Calculated properties

NiO3Sc in Pnma by PET-OMat-S (machine-learned potential) → atomic volume 9.9 Å^3/atom
VRhTe in F-43m by PBEsol → atomic volume 18.6 Å^3/atom
AlNNb2 in P6_3/mmc by HSEsol → atomic volume 13.5 Å^3/atom
Al7Co2Nb2Ta in Cm by r2SCAN → atomic volume 14.8 Å^3/atom
F3O3SeTl3 in R3m by r2SCAN → atomic volume 17.5 Å^3/atom
In3Se2 in R-3m by r2SCAN → atomic volume 27.0 Å^3/atom
CuAlTe2 in I-42d, +1.6% uniaxial strain along [100] by HSE06 → atomic volume 27.8 Å^3/atom
Ta5Ni in P4/mmm by PBEsol → atomic volume 16.5 Å^3/atom
Co3Mo2Si in P6_3/mmc by HSE12s → atomic volume 11.6 Å^3/atom
Ag2LaSn2 in I4/mmm by PET-MAD-S 1.6 (machine-learned potential) → atomic volume 24.5 Å^3/atom
Mo3Pt5 in Cmmm by HSE06 → atomic volume 15.0 Å^3/atom
Ba2H2S in I4/mmm by PBEsol → atomic volume 21.8 Å^3/atom
Cu3LaO4 in Pm-3n, at 12 GPa by r2SCAN → atomic volume 11.1 Å^3/atom
C4H3BrN2 in P2_1/c by PET-MAD-S 1.6+D3(BJ) (machine-learned potential) → atomic volume 12.1 Å^3/atom [expt.: volume 12.61 Å³/atom (193 K, diffraction)]
Ba2BiTaO6 in R-3 by PET-OMAD-S (machine-learned potential) → atomic volume 15.6 Å^3/atom
Ir3Nb in Pm-3m by TM → atomic volume 14.7 Å^3/atom [expt.: volume 14.72 Å³/atom (diffraction)]
F2N2O6Zr in P-3m1 by r²SCAN+D3(BJ) → atomic volume 11.7 Å^3/atom
In9Ir2Sr in P6/mmm, +1.2% biaxial strain in the (11-20) plane by r2SCAN → atomic volume 24.9 Å^3/atom
AgCo4Ir in P4/mmm by PBEsol → atomic volume 12.1 Å^3/atom
AlC2GaNb6 in Amm2, +3% biaxial strain in the (010) plane by PET-OMat-S (machine-learned potential) → atomic volume 15.6 Å^3/atom
O3PbRu in Pnma, at 2 GPa by r2SCAN (remark: doubtful) → atomic volume 12.2 Å^3/atom
Cu2Lu2S5 in P4_2/m by HSE06 → atomic volume 19.6 Å^3/atom
MoNb2O8 in C2/m by PET-OMAD-S (machine-learned potential) → atomic volume 13.8 Å^3/atom
CdMgO6Zn4 in P3, -1.5% biaxial strain in the (0001) plane by PBEsol → atomic volume 12.3 Å^3/atom